First-principles data

With LDA, we obtain for eta-Mn3N2 (I4/mmm) (remark: not the ground state) an electronic density of states near the Fermi level (within about 0.4 eV) of 0.988 states/eV per atom, a spin polarization ratio near the Fermi energy of -9.20 % and a maximum site-projected spin moment of 2.632 μ_B. Experimentally, it has an ordered moment of 3.4 μB (for Mn, 11 K, neutron powder diffraction).